## cubic Cd6TiO8 (space group Fm-3m, #225)
DFT-r2SCAN results
remark: without LO-TO splitting
highest phonon wavenumber at q = 0 (without LO–TO splitting): 581 cm^-1

## kesterite Cu2ZnSnSe4 (space group I-4), +1.5% shear strain between [110] and [001]
DFT-PBEsol results
remark: without LO-TO splitting
highest phonon wavenumber at q = 0 (without LO–TO splitting): 222 cm^-1
observed: unstrained Cu2ZnSnSe4 (I-4): highest zone-centre phonon 236 cm⁻¹ (powder, Raman)

## Li4HfS4 (space group I-42m)
DFT-r2SCAN results
remark: without LO-TO splitting
highest phonon wavenumber at q = 0 (without LO–TO splitting): 449 cm^-1

## tetragonal Cs2SrMgBi2 (space group P-4m2, #115)
DFT-PBEsol results
remark: without LO-TO splitting
highest phonon wavenumber at q = 0 (without LO–TO splitting): 176 cm^-1

## tetragonal GaAl6BN8 (space group P-4m2, #115)
PET-OMat-S (machine-learned potential) results
remark: without LO-TO splitting
highest phonon wavenumber at q = 0 (without LO–TO splitting): 807 cm^-1

## Hg2Zn4S5Se (space group R3m)
PET-MAD-S 1.6 (machine-learned potential) results
remark: without LO-TO splitting
highest phonon wavenumber at q = 0 (without LO–TO splitting): 334 cm^-1

## orthorhombic MnNiO2 (space group Cmmm, #65), at a pressure of 8 GPa
DFT-PBEsol results
remark: without LO-TO splitting
highest phonon wavenumber at q = 0 (without LO–TO splitting): 478 cm^-1

## trigonal B2Al4N5P (space group P3m1, #156)
PET-OMat-S (machine-learned potential) results
remark: without LO-TO splitting
highest phonon wavenumber at q = 0 (without LO–TO splitting): 1096 cm^-1

## hexagonal Mo2P3 (space group P-6m2, #187), (0001)-plane biaxial strain: +2.25%
HISS results
remark: without LO-TO splitting
highest phonon wavenumber at q = 0 (without LO–TO splitting): 603 cm^-1

## cubic YOF (space group F-43m, #216)
DFT-r2SCAN results
remark: without LO-TO splitting
highest phonon wavenumber at q = 0 (without LO–TO splitting): 433 cm^-1

## orthorhombic Ca2RhCuGa (space group Imm2, #44), at a pressure of 1 GPa
PET-OMat-S (machine-learned potential) results
remark: without LO-TO splitting
highest phonon wavenumber at q = 0 (without LO–TO splitting): 223 cm^-1

## cubic Co2Si (space group Fm-3m, #225)
DFT-HSE06 results
remark: without LO-TO splitting
highest phonon wavenumber at q = 0 (without LO–TO splitting): 466 cm^-1

## tetragonal Rh5Cd (space group P4/mmm, #123), +2.4% [110] uniaxial strain, lateral dimensions fixed
PET-OMAD-S (machine-learned potential) results
remark: without LO-TO splitting
highest phonon wavenumber at q = 0 (without LO–TO splitting): 226 cm^-1

## cubic Mg6Al2N (space group Fm-3m, #225)
DFT (LDA) results
remark: without LO-TO splitting
highest phonon wavenumber at q = 0 (without LO–TO splitting): 477 cm^-1

## kesterite Ag2ZnGeS4 (space group I-4, #82), in the unit cell of Ag2ZnSiS4
DFT-r2SCAN results
remark: without LO-TO splitting
highest phonon wavenumber at q = 0 (without LO–TO splitting): 390 cm^-1

## YFeAl2 (space group Cmcm)
DFT-r2SCAN results
remark: without LO-TO splitting
highest phonon wavenumber at q = 0 (without LO–TO splitting): 342 cm^-1

## orthorhombic NbPt2 (space group Immm, #71)
BEEF-vdW results
remark: without LO-TO splitting
highest phonon wavenumber at q = 0 (without LO–TO splitting): 187 cm^-1

## trigonal Pb4Zn2S3Se3 (space group P3m1, #156)
DFT (LDA) results
remark: without LO-TO splitting
highest phonon wavenumber at q = 0 (without LO–TO splitting): 303 cm^-1

## monoclinic In2AlGaSe4 (space group C2, #5)
vdW-DF2 results
remark: without LO-TO splitting
highest phonon wavenumber at q = 0 (without LO–TO splitting): 342 cm^-1

## rhombohedral Y3NO3 (space group R-3m, #166)
DFT-r2SCAN results
remark: without LO-TO splitting
highest phonon wavenumber at q = 0 (without LO–TO splitting): 655 cm^-1

## Cu2GaPSe4 (space group I-42m)
DFT-PBEsol results
remark: without LO-TO splitting
highest phonon wavenumber at q = 0 (without LO–TO splitting): 239 cm^-1

## orthorhombic CsAlSeS (space group Ama2, #40)
DFT-r2SCAN results
remark: without LO-TO splitting
highest phonon wavenumber at q = 0 (without LO–TO splitting): 501 cm^-1

## AuCu5Sn2 (space group Amm2)
MACE-MPA-0 (machine-learned potential) results
remark: without LO-TO splitting
highest phonon wavenumber at q = 0 (without LO–TO splitting): 175 cm^-1

## orthorhombic LiGaSn (space group Fmmm, #69)
PET-OMat-S (machine-learned potential) results
remark: without LO-TO splitting
highest phonon wavenumber at q = 0 (without LO–TO splitting): 442 cm^-1

## tetragonal CuIn3Sb2Te2 (space group P-4m2, #115), -3% [100] uniaxial strain, lateral dimensions fixed
PET-OMAD-S (machine-learned potential) results
remark: without LO-TO splitting
highest phonon wavenumber at q = 0 (without LO–TO splitting): 190 cm^-1

## tetragonal BaCaSbF (space group P4/nmm, #129), in the unit cell of BaCaAsF
DFT-HSE06 results
remark: without LO-TO splitting
highest phonon wavenumber at q = 0 (without LO–TO splitting): 261 cm^-1

## tetragonal Rb2LiZrOF5 (space group I4mm, #107)
r2SCAN+D3(BJ)-ATM results
remark: without LO-TO splitting
highest phonon wavenumber at q = 0 (without LO–TO splitting): 755 cm^-1

## L12 TaIr3 (space group Pm-3m, #221), at a pressure of 8 GPa
DFT (LDA) results
remark: without LO-TO splitting
highest phonon wavenumber at q = 0 (without LO–TO splitting): 191 cm^-1

## orthorhombic Ag2Si (space group Immm, #71)
DFT-PBEsol results
remark: without LO-TO splitting
highest phonon wavenumber at q = 0 (without LO–TO splitting): 172 cm^-1

## Ga7P2As2Sb3 (space group I-4m2)
DFT-r2SCAN results
remark: without LO-TO splitting
highest phonon wavenumber at q = 0 (without LO–TO splitting): 342 cm^-1

## tetragonal TlPbI3 (space group I4/mcm, #140)
DFT-r2SCAN results
remark: without LO-TO splitting
highest phonon wavenumber at q = 0 (without LO–TO splitting): 121 cm^-1

## trigonal Sn3SSe2Te3 (space group P3m1, #156)
r2SCAN+rVV10 results
remark: doubtful: it relaxed to a cell whose proportions differ from the given one's by over 8%; without LO-TO splitting
highest phonon wavenumber at q = 0 (without LO–TO splitting): 281 cm^-1